C8H9NO2S (P-1): calculated and measured properties

### Volume
| source | value | notes |
|---|---|---|
| r²SCAN+rVV10 | 9.38 Å³/atom | calculated |
| measured | 9.81 Å³/atom | 200 K, diffraction |